At the DFT-PBEsol level, spinel cobalt orthotitanate (Fd-3m) shows a DOS spin polarization near E_F of -93.67 %, an isotropic shear modulus μ (Hill approximation) of 52.29 GPa, a VRH-averaged elastic modulus E of 144.3 GPa, an elastic stiffness c11 of 262.5 GPa, an elastic stiffness c12 of 169.8 GPa and an elastic stiffness c44 of 56.64 GPa. At the SCAN level, rutile iridium dioxide (+1.5% biaxial strain in the (110) plane) shows a density of electronic states g(E) within roughly 0.2 eV on either side of the Fermi level of 0.503 states/eV per atom. According to DFT-PBEsol, Al4PAs3 (R3m) has a wavenumber of the lowest-lying optical phonon at the Brillouin zone centre (negative if imaginary) of 58.85 cm-1, an average ε_∞ of 9.214 and an orientationally averaged refractive index in the long-wavelength limit of 3.035. According to DFT-PBEsol, TiSiC2 (P3m1) (+1% uniaxial strain along [0001], other dimensions held) (remark: without LO-TO splitting) has a highest-frequency Γ mode without LO–TO splitting of 715 cm-1. At the DFT (LDA) level, Hf2GaAl (Cmmm) shows a mean atomic volume of 17.5 Å^3/atom. At the SevenNet-0 (machine-learned potential) level, Heusler MnRh2Ge (Fm-3m) shows a wavenumber of the lowest-lying optical phonon at the Brillouin zone centre (negative if imaginary) of 74.27 cm-1. At the DFT-PBE level, PdAu (R-3m) (+2.25% biaxial strain in the (0001) plane, other dimensions held) shows a calculated E_gap of 0.00 eV. At the SevenNet-l3i5 (machine-learned potential) level, KNaZn2F6 (Fm-3m) (+3% uniaxial strain along [001]) shows a strain energy of 3.621 meV atom⁻¹ and a σ (uniaxial, tension positive) of 2.720 GPa. At the DFT-PBEsol level, GeSiO4 (C2) (+2.4% biaxial strain in the (001) plane) shows a mean atomic volume of 16.3 Å^3/atom. At the DFT (LDA) level, Mg2PtO4 (Imma) (-0.75% uniaxial strain along [001]) shows a largest O–ligand distance in the first coordination shell of 2.088 Å and an average lateral strain of 0.265 %. At the PBE+D3(BJ) level, Mo3SnS8 (Pmm2) (remark: doubtful: the average over energy may be far from the value at the Fermi level itself, and can even change the other way) shows a density of electronic states g(E) within roughly 0.4 eV on either side of the Fermi level of 0.218 states/eV per atom. According to DFT-r2SCAN, GaSnC2 (R-3m) (at 7.5 GPa) has a mean atomic volume of 11.4 Å^3/atom. At the PBE+U level, BaSrV3O9 (Cc) shows a formation energy of -2.82 eV per atom. Experimentally, NaCrSe2 (R-3m) has a saturation moment per atom of 0.75 μB (single crystal, in a saturating field, 2 K, SQUID magnetometry). At the mBJ level, NaCrSe2 (R-3m) shows a net spin moment of 0.75 μ_B/atom. At the WC level, VNbO4 (P-4m2) shows a largest on-site spin moment of 1.406 μ_B. At the PBE+D3(BJ) level, selenium monosulfide (P2) shows a mean atomic volume of 23.7 Å^3/atom. At the HSEsol level, a sheet of PtS2 (on the lattice of PtSe2) shows an ionisation energy of 6.87 eV. According to WC, RhCu3 (Cmme) (on the lattice of CoCu3) has a density of electronic states g(E) within roughly 0.2 eV on either side of the Fermi level of 0.644 states/eV per atom. At the PET-MAD-S 1.6+D3(BJ) (machine-learned potential) level, InB2AlP4 (Amm2) (-1% uniaxial strain along [001]) shows a mean atomic volume of 16.5 Å^3/atom. According to PET-OMAD-S+D3(BJ) (machine-learned potential), Sn3Ge3N8 (P-6) has an isotropic shear modulus μ (Hill approximation) of 56.86 GPa, a VRH-averaged elastic modulus E of 143.2 GPa, an elastic stiffness c11 of 162.8 GPa, an elastic stiffness c12 of 72.98 GPa, an elastic stiffness c13 of 38.37 GPa and an elastic stiffness c33 of 278.3 GPa. At the DFT-PBEsol level, aluminium phosphide (P-6m2) shows a density of electronic states g(E) within roughly 0.2 eV on either side of the Fermi level of 0.312 states/eV per atom, an average electron speed at the Fermi level of 11.46 10⁵ m/s and a ΔE relative to the WZ phase of 405.2 meV atom⁻¹. At the GFN1-xTB (tight binding) level, Sn7Si5 (P3m1) shows a mean atomic volume of 28.6 Å^3/atom. As measured, unstrained NiAl (Pm-3m) has a volume of 11.96 Å³/atom (diffraction). At the DFT-PBEsol level, B2 nickel monoaluminide (+1% uniaxial strain along [110]) shows a mean atomic volume of 11.8 Å^3/atom. At the DFT-PBEsol level, Ta4Ru2C3N3 (P-62m) (+3% biaxial strain in the (10-10) plane) shows a mean atomic volume of 11.0 Å^3/atom.